Calculations on CdHgScNa (space group #99) with PET-OMat-S (machine-learned potential) (remark: without LO-TO splitting) yield a maximum zone-center phonon frequency (no LO-TO splitting) of 156 cm^-1.
Calculations on ScYN$_2$ (space group #123) with DFT-PBEsol (remark: without LO-TO splitting) yield a maximum zone-center phonon frequency (no LO-TO splitting) of 528 cm^-1.
With PET-OMAD-S (machine-learned potential), we obtain for ordered Rb$_{0.5}$K$_{0.5}$H (space group #166) (remark: without LO-TO splitting) a maximum zone-center phonon frequency (no LO-TO splitting) of 656 cm^-1.
With PET-OMat-S (machine-learned potential), we obtain for ScNbSi2 (space group Pmn21) (remark: without LO-TO splitting) a maximum zone-center phonon frequency (no LO-TO splitting) of 403 cm^-1.
Calculations on NaSbSeTe (space group #31) with SevenNet-0+D3(BJ) (machine-learned potential) (remark: doubtful; without LO-TO splitting) yield a maximum zone-center phonon frequency (no LO-TO splitting) of 230 cm^-1.
With PET-OMat-S (machine-learned potential), we obtain for CdNiSb₄ (space group P2₁/c) (remark: without LO-TO splitting) a maximum zone-center phonon frequency (no LO-TO splitting) of 228 cm^-1.
With SevenNet-l3i5 (machine-learned potential), we obtain for NiPtGeSi (space group #31) (remark: without LO-TO splitting) a maximum zone-center phonon frequency (no LO-TO splitting) of 321 cm^-1.
Calculations on InCsI₂ (space group P3̄m1) with PET-OMAD-S (machine-learned potential) (remark: without LO-TO splitting) yield a maximum zone-center phonon frequency (no LO-TO splitting) of 77 cm^-1.
With PET-OMat-S (machine-learned potential), we obtain for NiPdSi$_2$ (space group #4) (remark: without LO-TO splitting) a maximum zone-center phonon frequency (no LO-TO splitting) of 328 cm^-1.
Calculations on Pt$_4$CrV (space group #12) with MACE-MPA-0 (machine-learned potential) (remark: not the ground state; without LO-TO splitting) yield a maximum zone-center phonon frequency (no LO-TO splitting) of 241 cm^-1.
Calculations on In4NP2As (space group R3m) with DFT-PBE (remark: without LO-TO splitting) yield a maximum zone-center phonon frequency (no LO-TO splitting) of 473 cm^-1.
Calculations on CuLiClBr (space group #156) with DFT-PBEsol (remark: without LO-TO splitting) yield a maximum zone-center phonon frequency (no LO-TO splitting) of 371 cm^-1.
With DFT-PBEsol, we obtain for silver indium diselenide (space group #129) (remark: without LO-TO splitting) a maximum zone-center phonon frequency (no LO-TO splitting) of 183 cm^-1. As measured, AgInSe2 (I-42d) has a highest zone-centre phonon of 219 cm⁻¹ (single crystal, polarised far-infrared reflectivity at room temperature).
With PET-OMat-S (machine-learned potential), we obtain for VNiTe$_4$ (space group #11) (remark: without LO-TO splitting) a maximum zone-center phonon frequency (no LO-TO splitting) of 277 cm^-1.
Calculations on MgMn2Ir (space group Ama2) with MACE-MPA-0 (machine-learned potential) (remark: not the ground state; without LO-TO splitting) yield a maximum zone-center phonon frequency (no LO-TO splitting) of 349 cm^-1.
Calculations on V2N (space group I41/amd) with PET-MAD-S 1.6 (machine-learned potential) (remark: without LO-TO splitting) yield a maximum zone-center phonon frequency (no LO-TO splitting) of 727 cm^-1.
With DFT-PBEsol, we obtain for MgCaGe$_2$Si$_2$ (space group #160) (remark: without LO-TO splitting) a maximum zone-center phonon frequency (no LO-TO splitting) of 404 cm^-1.
Calculations on NbAsP (space group #12) with PET-OMAD-S (machine-learned potential) (remark: without LO-TO splitting) yield a maximum zone-center phonon frequency (no LO-TO splitting) of 382 cm^-1.
Calculations on WAu$_2$S$_4$ (space group #111) with MACE-MPA-0+D3(BJ) (machine-learned potential) (remark: without LO-TO splitting) yield a maximum zone-center phonon frequency (no LO-TO splitting) of 377 cm^-1.
With PET-OMAD-S+D3(BJ) (machine-learned potential), we obtain for BiSbSTe$_2$ (space group #160) (remark: without LO-TO splitting) a maximum zone-center phonon frequency (no LO-TO splitting) of 239 cm^-1.
With PBE+D3(BJ), we obtain for ordered In$_{0.5}$Ga$_{0.5}$Se (space group #186) (remark: without LO-TO splitting) a maximum zone-center phonon frequency (no LO-TO splitting) of 266 cm^-1.
Calculations on WIrO4 (space group Cmmm) with DFT-PBE (remark: without LO-TO splitting) yield a maximum zone-center phonon frequency (no LO-TO splitting) of 717 cm^-1.
Calculations on TiWSi$_2$ (space group #187) with DFT-PBE (remark: without LO-TO splitting) yield a maximum zone-center phonon frequency (no LO-TO splitting) of 414 cm^-1.
Calculations on In2Al3P3As2 (space group R3m) with PET-MAD-S 1.6 (machine-learned potential) (remark: without LO-TO splitting) yield a maximum zone-center phonon frequency (no LO-TO splitting) of 460 cm^-1.
With SevenNet-l3i5 (machine-learned potential), we obtain for ScZnAlO4 (space group R3m) (remark: without LO-TO splitting) a maximum zone-center phonon frequency (no LO-TO splitting) of 676 cm^-1.
Calculations on ordered Mg$_{0.5}$Zn$_{0.5}$Se (space group #156) with DFT-PBEsol (remark: without LO-TO splitting) yield a maximum zone-center phonon frequency (no LO-TO splitting) of 292 cm^-1.
With MACE-MPA-0+D3(BJ) (machine-learned potential), we obtain for magnesium metagermanate (space group #12) (remark: without LO-TO splitting) a maximum zone-center phonon frequency (no LO-TO splitting) of 790 cm^-1. As measured, MgGeO3 (R-3) has a highest zone-centre phonon of 719 cm⁻¹ (powder, 293 K, Raman spectroscopy).
Calculations on Ge$_3$Si$_6$C (space group #8) with PET-OMat-S (machine-learned potential) (remark: without LO-TO splitting) yield a maximum zone-center phonon frequency (no LO-TO splitting) of 614 cm^-1.
With DFT-PBEsol, we obtain for CuCoGeSi (space group #26) (remark: without LO-TO splitting) a maximum zone-center phonon frequency (no LO-TO splitting) of 384 cm^-1.
Calculations on Sn$_8$CuAu (space group #21) with DFT-PBE (remark: without LO-TO splitting) yield a maximum zone-center phonon frequency (no LO-TO splitting) of 145 cm^-1.
With SevenNet-l3i5 (machine-learned potential), we obtain for scandium orthoaluminate (space group #161) (remark: without LO-TO splitting) a maximum zone-center phonon frequency (no LO-TO splitting) of 683 cm^-1.
With PET-OMat-S (machine-learned potential), we obtain for CrTiSb$_2$ (space group #164) (remark: without LO-TO splitting) a maximum zone-center phonon frequency (no LO-TO splitting) of 238 cm^-1.